compound & space group & case & functional & remark & result & measured \\
\hline
tetragonal GeO₂ & - & - & GGA-PBE & - & V/N 9.8 A^3/atom & volume = 9.21 Å³/atom (diffraction) \\
ordered Hf₀.₇₅Zr₀.₂₅O₂ & No. 121 & - & SevenNet-l3i5 (machine-learned potential) & - & ΔE relative to the Pmm2 configuration -0.464 meV per atom & - \\
Al2 Ga2 N1 P3 & No. 160 & 3 GPa & GGA-PBEsol & - & computed band gap E_g 0.00 eV & - \\
S1 Se1 W1 & - & nanosheet, biaxial in-plane strain ε = +1.5% & MS2 & doubtful & E_vac − E_CBM 4.35 eV & - \\
Fe1 Nb1 S4 & No. 187 & - & revPBE & - & net magnetic moment μ 0.27 μB/atom & - \\
Mo1 Se1 Te1 & - & nanosheet, biaxial in-plane strain ε = +4.5% & GGA-PBEsol & - & computed band gap E_g 0.00 eV & - \\
hexagonal-diamond Ge & No. 194 & ε_[112̄0] = +0.8%, uniaxial & HSE06 hybrid DFT & - & computed band gap E_g 0.18 eV & - \\
Pb1 S3 Se1 Sn3 & No. 71 & - & SevenNet-l3i5 (machine-learned potential) & - & bulk modulus B 53 GPa & - \\